DFT results

compound	space group	case	functional	remark	result	expt.
hcp Ir	P63/mmc	-	MEAM (force field)	-	shear modulus (Hill average) 222.0 GPa; Young's modulus (Hill average) 555.4 GPa; energy relative to the fcc structure 39.87 meV/atom	Ir (fcc, Fm-3m): shear modulus 210 GPa (293 K), Young's modulus 520 GPa
orthorhombic ordered NiGe0.25Si0.75	Cmc21	-	PET-OMat-S (machine-learned potential)	doubtful: it relaxed to a cell whose proportions differ from the given one's by over 8%	shear modulus (Hill average) 61.03 GPa; Young's modulus (Hill average) 161.9 GPa; Poisson's ratio (Hill average) 0.326; longitudinal speed of sound in a polycrystal 6.029 km/s; transverse speed of sound in a polycrystal 3.062 km/s; elastic Debye temperature 440.4 K	-
BiSbSeTe2	R3m	-	PET-OMat-S+D3(BJ) (machine-learned potential)	-	shear modulus (Hill average) 21.66 GPa; Young's modulus (Hill average) 55.59 GPa; elastic constant C11 81.17 GPa; elastic constant C12 25.38 GPa; elastic constant C13 32.36 GPa; elastic constant C33 49.72 GPa	-
TiSiO4	P2	-	MACE-MPA-0 (machine-learned potential)	-	shear modulus (Hill average) 20.26 GPa; Young's modulus (Hill average) 45.51 GPa; Poisson's ratio (Hill average) 0.123; longitudinal speed of sound in a polycrystal 4.432 km/s; transverse speed of sound in a polycrystal 2.905 km/s; elastic Debye temperature 375.0 K	-
hexagonal ordered In0.5Ga0.5Se	P-6m2	fixed InGaS2 cell	PBE+D3(BJ)	-	shear modulus (Hill average) 25.24 GPa; Young's modulus (Hill average) 65.94 GPa; elastic constant C11 102.7 GPa; elastic constant C12 42.57 GPa; elastic constant C13 31.02 GPa	-
Sc4PO4Cl	C2/m	-	SevenNet-l3i5 (machine-learned potential)	-	shear modulus (Hill average) 31.98 GPa; Young's modulus (Hill average) 84.62 GPa	-
CdTe	-	fixed HgTe cell	r2SCAN	-	shear modulus (Hill average) 14.16 GPa; Young's modulus (Hill average) 37.88 GPa; elastic constant C11 50.34 GPa; elastic constant C12 33.29 GPa; elastic constant C44 19.88 GPa	unstrained CdTe (F-43m): shear modulus 13.9 GPa (polycrystal); unstrained CdTe (cubic, F-43m): C11 53.5 GPa, C44 20.4 GPa; unstrained CdTe (zincblende, F-43m): Young's modulus 37 GPa, C12 38.4 GPa
cubic CdSe	F-43m	-	PET-OMat-S (machine-learned potential)	-	shear modulus (Hill average) 15.58 GPa; Young's modulus (Hill average) 41.87 GPa; elastic constant C11 56.81 GPa; elastic constant C12 38.42 GPa; elastic constant C44 22.18 GPa	CdSe (F-43m): Young's modulus 53 GPa (film, on GaSb (211)B substrate, nanoindentation); CdSe (P63mc): shear modulus 15.3 GPa
t-Te	-	-	PBEsol	doubtful	shear modulus (Hill average) 23.47 GPa; Young's modulus (Hill average) 58.00 GPa; elastic constant C11 53.83 GPa; elastic constant C12 13.10 GPa; elastic constant C13 33.74 GPa; elastic constant C33 88.36 GPa	shear modulus 16.7 GPa (polycrystal, 298 K), Young's modulus 41.4 GPa, C11 32.6 GPa (at room temperature, on a single crystal), C12 9.1 GPa (single crystal), C13 25.7 GPa (trigonal, single crystal, 298 K), C33 70.8 GPa (single crystal)
cubic InPb	Pm-3m	-	PET-OMat-S (machine-learned potential)	-	shear modulus (Hill average) 6.30 GPa; Young's modulus (Hill average) 17.86 GPa; elastic constant C11 37.30 GPa; elastic constant C12 35.09 GPa; elastic constant C44 16.09 GPa; Poisson's ratio (Hill average) 0.417	-
tetragonal MnFe2PdNi8	P4mm	-	PET-OMat-S (machine-learned potential)	-	shear modulus (Hill average) 89.23 GPa; Young's modulus (Hill average) 221.6 GPa; elastic constant C11 214.4 GPa; elastic constant C12 105.4 GPa; elastic constant C13 109.2 GPa; elastic constant C33 211.8 GPa	-
hexagonal ordered GaTe0.5Se0.5	P-6m2	-	PBE+D3(BJ)	-	shear modulus (Hill average) 17.58 GPa; Young's modulus (Hill average) 43.85 GPa; elastic constant C11 80.16 GPa; elastic constant C12 21.32 GPa; elastic constant C13 12.07 GPa; elastic constant C33 33.91 GPa	-
zinc-blende CuCl	-	-	GFN1-xTB (tight binding)	-	shear modulus (Hill average) 12.60 GPa; Young's modulus (Hill average) 35.32 GPa; elastic constant C11 69.52 GPa; elastic constant C12 54.81 GPa; elastic constant C44 18.07 GPa	shear modulus 8.78 GPa (zincblende, Hill average from single-crystal stiffnesses, ultrasonic pulse), Young's modulus 24.8 GPa, C11 47 GPa (sphalerite, 300 K), C12 36.3 GPa (sphalerite), C44 15.35 GPa (sphalerite)
YMg	Pm-3m	on the lattice of YZn	PET-OMAD-S (machine-learned potential)	-	shear modulus (Hill average) 30.94 GPa; Young's modulus (Hill average) 82.04 GPa; elastic constant C11 91.67 GPa; elastic constant C12 71.95 GPa; elastic constant C44 63.24 GPa; Poisson's ratio (Hill average) 0.326	-
Cs2LiLaI6	Fm-3m	-	PBEsol	-	shear modulus (Hill average) 7.35 GPa; Young's modulus (Hill average) 18.98 GPa; elastic constant C11 26.92 GPa; elastic constant C12 9.33 GPa; elastic constant C44 6.51 GPa	-
HgCd3S2Se2	P3m1	-	Stillinger-Weber (force field)	-	shear modulus (Hill average) 31.78 GPa; Young's modulus (Hill average) 80.80 GPa; elastic constant C11 103.5 GPa; elastic constant C12 38.64 GPa; elastic constant C13 34.41 GPa; elastic constant C33 107.5 GPa	-
trigonal ordered Cd0.5Zn0.5Se	P3m1	-	PBEsol	-	shear modulus (Hill average) 19.64 GPa; Young's modulus (Hill average) 52.81 GPa; elastic constant C11 81.00 GPa; elastic constant C12 44.19 GPa; elastic constant C13 38.74 GPa	-
hexagonal ZnS	-	-	Stillinger-Weber (force field)	-	shear modulus (Hill average) 22.24 GPa; Young's modulus (Hill average) 61.03 GPa; elastic constant C11 111.2 GPa; elastic constant C12 64.91 GPa; elastic constant C13 63.11 GPa; elastic constant C33 111.3 GPa	shear modulus 33.3 GPa (single crystal), Young's modulus 87.3 GPa (single crystal), C11 131.2 GPa, C12 66.3 GPa, C13 45 GPa (single crystal, ultrasonic), C33 138 GPa (single crystal, ultrasonic)
monoclinic W2Mo2SeS7	Cm	-	PET-OMat-S+D3(BJ) (machine-learned potential)	-	shear modulus (Hill average) 37.47 GPa; Young's modulus (Hill average) 92.84 GPa; Poisson's ratio (Hill average) 0.239	-
monoclinic Hf2TaNb2C5	C2/m	-	PET-OMat-S (machine-learned potential)	-	shear modulus (Hill average) 179.1 GPa; Young's modulus (Hill average) 439.7 GPa; Poisson's ratio (Hill average) 0.228; longitudinal speed of sound in a polycrystal 6.778 km/s; transverse speed of sound in a polycrystal 4.025 km/s; elastic Debye temperature 583.3 K	-
cubic perovskite CsCdCl3	-	-	PBEsol	-	shear modulus (Hill average) 16.42 GPa; Young's modulus (Hill average) 42.78 GPa; elastic constant C11 64.85 GPa; elastic constant C12 21.72 GPa; elastic constant C44 13.67 GPa	-
rock-salt PbTe	Fm-3m	-	LDA	-	shear modulus (Hill average) 29.88 GPa; Young's modulus (Hill average) 74.58 GPa; elastic constant C11 139.6 GPa; elastic constant C12 4.22 GPa; elastic constant C44 16.03 GPa; Poisson's ratio (Hill average) 0.248	shear modulus 22.6 GPa, Young's modulus 56 GPa (cubic, polycrystal, 293 K, isotropic average from single-crystal data), C11 107.2 GPa (single crystal, 298 K, adiabatic), C12 7.7 GPa (altaite, 298 K), C44 13.43 GPa (altaite, 298 K), Poisson's ratio 0.256 (isotropic average of measured elastic constants)
orthorhombic Ni3Cu3Sn2	Pmm2	-	SevenNet-0 (machine-learned potential)	-	shear modulus (Hill average) 26.83 GPa; Young's modulus (Hill average) 75.69 GPa	-
monoclinic Cd4SeSTe2	Pm	-	Stillinger-Weber (force field)	-	shear modulus (Hill average) 25.26 GPa; Young's modulus (Hill average) 64.50 GPa; Poisson's ratio (Hill average) 0.277; longitudinal speed of sound in a polycrystal 3.803 km/s; transverse speed of sound in a polycrystal 2.113 km/s; elastic Debye temperature 225.7 K	-